Calculated properties

monoclinic SnGe6S3Te4 (Cm) by DFT-HSE06 → calculated largest energy gap near the Fermi level 0.443 eV, calculated energy of the lowest unoccupied state relative to the highest occupied state 0.443 eV
In6AlP5Sb2 (P1) by DFT-HSE06 → calculated largest energy gap near the Fermi level 0.832 eV, calculated energy of the lowest unoccupied state relative to the highest occupied state 0.832 eV
stannite Cu2HgSnSe4 (I-42m) by DFT-HSE06 → calculated largest energy gap near the Fermi level 0.303 eV, calculated energy of the lowest unoccupied state relative to the highest occupied state 0.303 eV; vs observed: band gap 0.17 eV (tetragonal)
SrSiO3 (Pm-3m), Gd substituting for Sr, 1 in 8 by PBEsol+U → calculated largest energy gap near the Fermi level 2.757 eV, calculated energy of the lowest unoccupied state relative to the highest occupied state 0.000 eV
monoclinic KTlS3 (Cc), Se incorporated on the S sublattice (next to 2 S), 1 in every 24 substituted by r²SCAN+rVV10 → calculated largest energy gap near the Fermi level 1.014 eV, calculated energy of the lowest unoccupied state relative to the highest occupied state 1.014 eV
orthorhombic Ga2BN3 (Imm2) by GW (G₀W₀@r²SCAN) → calculated largest energy gap near the Fermi level 4.051 eV, calculated energy of the lowest unoccupied state relative to the highest occupied state 4.051 eV
tetragonal CaMoO4 (I41/amd), Nb incorporated on the Mo sublattice, 1 in every 6 substituted by DFT-HSE06 → calculated largest energy gap near the Fermi level 4.358 eV, calculated energy of the lowest unoccupied state relative to the highest occupied state 0.683 eV, total magnetization of the cell 1 Bohr magnetons, largest on-site spin moment 0.254 Bohr magnetons; vs observed: undoped CaMoO4 (I41/a): band gap 3.87 eV (powder, optical band gap)
rhombohedral Cd5ZnTe6 (R3), S incorporated on the Te sublattice (site 4 of 4), 1 in every 12 substituted by HSEsol → calculated largest energy gap near the Fermi level 1.442 eV, calculated energy of the lowest unoccupied state relative to the highest occupied state 1.442 eV
Ga7P6As (R3m) by DFT-HSE06 → calculated largest energy gap near the Fermi level 2.042 eV, calculated energy of the lowest unoccupied state relative to the highest occupied state 2.042 eV
ramsdellite TiO2 (Pnma), Ce incorporated on the Ti sublattice, 1 in every 8 substituted by DSH → calculated largest energy gap near the Fermi level 5.305 eV, calculated energy of the lowest unoccupied state relative to the highest occupied state 5.305 eV; vs observed: undoped TiO2 (phase not stated): band gap 3.0 eV (bulk)
rhombohedral ScZn3InO6 (R3m) by PBE0 → calculated largest energy gap near the Fermi level 3.761 eV, calculated energy of the lowest unoccupied state relative to the highest occupied state 3.761 eV
tetragonal ordered Zr0.5Ti0.5FeIrAl (P-4m2), Ru incorporated on the Fe sublattice, 1 in every 8 substituted by evGW0@r²SCAN → calculated largest energy gap near the Fermi level 0.896 eV, calculated energy of the lowest unoccupied state relative to the highest occupied state 0.896 eV
monoclinic ordered In0.125Al0.875P (Cm), Ge incorporated on the P sublattice (site 4 of 8), 1 in every 24 substituted by DFT-HSE06 → calculated largest energy gap near the Fermi level 1.479 eV, calculated energy of the lowest unoccupied state relative to the highest occupied state 0.000 eV
rhombohedral LiLuS2 (R-3m) by B3PW91 → calculated largest energy gap near the Fermi level 3.383 eV, calculated energy of the lowest unoccupied state relative to the highest occupied state 3.383 eV
rhombohedral Mn2Cr3FeO8 (R-3m) by r²SCANh → calculated largest energy gap near the Fermi level 1.954 eV, calculated energy of the lowest unoccupied state relative to the highest occupied state 1.954 eV, largest on-site spin moment 4.149 Bohr magnetons
tetragonal Sr4PbS5 (I4/mmm) by AM05 → calculated largest energy gap near the Fermi level 1.443 eV, calculated energy of the lowest unoccupied state relative to the highest occupied state 1.443 eV